Simulation summary

## LuMnCoSi2 in No. 129, (104) face
PBEsol results
γ_surf: 2.17 J/m^2

## YAl3S6 in No. 142
r2SCAN+rVV10 results
magnetization M: 0.00 μB per atom

## Na2HgSn in Cmcm
r2SCAN results
magnetization M: 0.00 μB per atom

## Bi2O(SeO3)Se in C2/m
r2SCAN+rVV10 results
volume: 18.9 Å3/atom

## TiTcO4 in No. 18
r2SCAN+U results
remark: not an altermagnet
current spin polarization along the optimal direction: 0.00 %
largest altermagnetic band splitting: 0.00 eV
mean altermagnetic band splitting: 0.000 eV

## AcTlPo2 in No. 166
r2SCAN+rVV10 results
enthalpy of formation: -1.10 eV per atom

## Sc2MnB2 in No. 127
r2SCAN results
volume: 13.3 Å3/atom

## Ba2PdHfO6 in Fm-3m
r2SCAN results
density: 7.99 g/cm^3
ΔE vs. competing phases: 27 meV/atom
atomisation energy per atom: 5.79 eV per atom

## InV2O6 in P21/m, double counting: following, bands: pbesol, kelvin: 600
PBEsol+DMFT at 600 K, paramagnetic results
DMFT gap in the paramagnetic phase: 0.0 eV
effective mass enhancement from dynamical mean-field theory: 1.75
linear specific-heat coefficient γ (DMFT, per f.u.): 25.2 mJ/(mol K²)
maximum single-axis long-lived local moment of the paramagnetic phase from DMFT: 0.39 μ_B
largest instantaneous local magnetic moment along one axis from DMFT: 1.49 μ_B

## V3MoO6 in No. 206
r2SCAN+U results
modulus of elasticity in shear: 79 GPa
Young's modulus of elasticity: 212 GPa

## Sn4As2Se in No. 139
r2SCAN+rVV10 results
volume: 26.6 Å3/atom

## CoMnSc2O6 in P31m
r2SCAN+U results
E(trial's own order) − E(lowest order found, collinear or not): 4.7 meV per magnetic atom
stabilisation energy of non-collinear magnetic order at fixed crystal structure: 5.0 meV per magnetic atom
angle between the nearest non-collinear spins: 120 degrees
noncollinear stabilization energy relative to the most stable collinear configuration: 4.7 meV per magnetic atom
noncoplanar stabilization energy relative to the most stable coplanar or collinear spin configuration: 0.0 meV per magnetic atom
ΔE = E(FM) − E(lowest order, noncollinear included): 31 meV per magnetic atom

## ordered Ta0.5Nb0.5SiN3 in No. 15
r2SCAN results
volume: 10.7 Å3/atom

## NiPd2F6 in No. 61
r2SCAN+U+rVV10 results
magnetization M: 0.00 μB per atom

## ZnGa2TiO6 in No. 24
r2SCAN results
volume: 10.8 Å3/atom

## KGe2N3 in Cmc21
HSE06 results
calculated Eg^dir: 3.25 eV
calculated band gap in the presence of spin-orbit coupling: 3.25 eV

## V2CuSn in No. 2
r2SCAN results
density: 7.67 g/cm^3
ΔE vs. competing phases: 61 meV/atom
atomisation energy per atom: 4.19 eV per atom
density of states at the Fermi level: 0.18 per eV per atom

## BiPaS4 in Pmc21
r2SCAN+rVV10 results
magnetization M: 0.00 μB per atom

## CoGeNS2 in No. 25
r2SCAN+rVV10 results
magnetization M: 0.01 μB per atom

## SmCrO3 in No. 62
r2SCAN results
volume: 11.3 Å3/atom
measured: SmCrO3 (Pm-3m): volume = 11.50 Å³/atom (diffraction)

## GeSb in P-3m1
r2SCAN+rVV10 results
magnetization M: 0.00 μB per atom

## Ag4WO5 in No. 12
HSE06 results
calculated Eg^dir: 2.54 eV
calculated band gap in the presence of spin-orbit coupling: 2.50 eV
density: 7.31 g/cm^3
ΔE vs. competing phases: 63 meV/atom

## Al2AsSe5 in No. 14, no spin
r2SCAN+rVV10 results
calculated Eg^dir: 1.37 eV

## Co2Sc2Se5 in No. 36
r2SCAN+rVV10 results
magnetization M: 0.00 μB per atom